hexagonal ytterbium rhodium silicide YbRh6Si4 in P-6m2, no. 187
functional: r2SCAN
ρ_calc: 9.51 g/cm3
signed distance to the hull of all other phases (positive above): -37 meV per atom
cohesive energy of the solid: 5.85 eV/atom
density of states at the Fermi energy: 0.70 per eV per atom

cubic LiCa4B3N6 in Im-3m, no. 229
functional: r²SCAN+rVV10
atomic volume: 12.6 A^3/atom
observed: volume = 12.86 Å³/atom (diffraction)